With HSE06, we obtain for ordered Mg0.5Zn0.5O [P-4m2, No. 115] (uniaxial strain ∥ [001]: -2%) a calculated E_gap of 3.71 eV. Experiment gives Mg0.5Zn0.5O (alloy, P63mc) a band gap of 4.5 eV (film).
Calculations on AlN [P63/mmc, No. 194] with LDA yield a calculated E_gap of 4.95 eV. Measurements on AlN (2H, P63mc) find a band gap of 6.2 eV (direct).
Calculations on enargite (Cu3AsS4) ((100) biaxial strain, ε = +0.5%) with HSE06 (remark: doubtful: the result may owe much to the strain of another method's geometry) yield a calculated E_gap of 0.96 eV. As measured, unstrained Cu3AsS4 (enargite, Pmn21) has a band gap of 1.28 eV.
Calculations on Cu2GeS2Te [Cm, No. 8] with PBE0-1/3+SOC (remark: doubtful) yield a calculated E_gap of 2.33 eV.
Calculations on K2BaMoWO8 [R3m, No. 160] with evGW@r2SCAN yield a calculated E_gap of 7.66 eV.
Calculations on Sc2GeTe [P63/mmc] with SG4 yield a calculated E_gap of 0.00 eV.
Calculations on Hf4TiS6Se4 [P3m1, No. 156] (uniaxial strain ∥ [1-100]: +0.5%) with CAM-B3LYP yield a calculated E_gap of 3.43 eV.
With HSE06, we obtain for AlB2N3 [Cm, No. 8] a calculated E_gap of 4.05 eV.
Calculations on LaBiCu2O2Te2 [P4mm, No. 99] (in the unit cell of LaYCu2O2Te2) with r²SCAN yield a calculated E_gap of 0.37 eV.
With vdW-DF-cx, we obtain for YTaGe [P4/nmm, No. 129] a calculated E_gap of 0.00 eV.
With r²SCAN, we obtain for Ta2Nb2CN [P3m1, No. 156] (+2% (11-20) biaxial strain, out-of-plane dimension fixed) a calculated E_gap of 0.00 eV.
With DD-r2SCANH+SOC, we obtain for tetragonal LaVO4 [I41/amd] (at 3 GPa) a calculated E_gap of 5.64 eV. Experiment gives LaVO4 (monoclinic monazite, P21/c) at ambient pressure a band gap of 3.4 eV (powder, 300 K, diffuse reflectance).
Calculations on LaAlSi [P-6m2, No. 187] with HSE06 yield a calculated E_gap of 0.00 eV.
With HSE06, we obtain for Hf3WO8 [Immm, No. 71] (remark: doubtful) a calculated E_gap of 0.91 eV.
Calculations on Cu ((110) biaxial strain, ε = +1.5%) with HSE06 yield a calculated E_gap of 0.00 eV. Experimentally, unstrained Cu (Fm-3m) has a band gap of 0 eV (a metal, no gap).
Calculations on Sr3AsCl3 [Pm-3m, No. 221] with r2SCAN+D3(BJ) yield a calculated E_gap of 1.98 eV.
Calculations on B1 InSe with SOGGA yield a calculated E_gap of 0.00 eV. When InSe (ε and β) is measured, the band gap is 1.25 eV (298 K, direct, approximate).
With LDA, we obtain for In5PAsSb3 [R3m, No. 160] a calculated E_gap of 0.00 eV.
Calculations on ZnSiGeO5 [C2/c, No. 15] with HSE06 yield a calculated E_gap of 4.46 eV.
Calculations on TaZn3 [P-6m2, No. 187] with HSE06 yield a calculated E_gap of 0.00 eV.
Calculations on Cd2HgZnSe4 [I-4, No. 82] with r²SCAN yield a calculated E_gap of 0.72 eV.
Calculations on HfTi2SiO8 [Cmm2, No. 35] with PBEsol0 yield a calculated E_gap of 4.11 eV.
With HISS, we obtain for TaAu4 [C2/m, No. 12] (in the unit cell of VAu4) a calculated E_gap of 0.00 eV.
Calculations on CaSbO2Cl [P21/m, No. 11] ((001) biaxial strain, ε = +2%) with GW (G0W0 from HSE06) yield a calculated E_gap of 5.47 eV.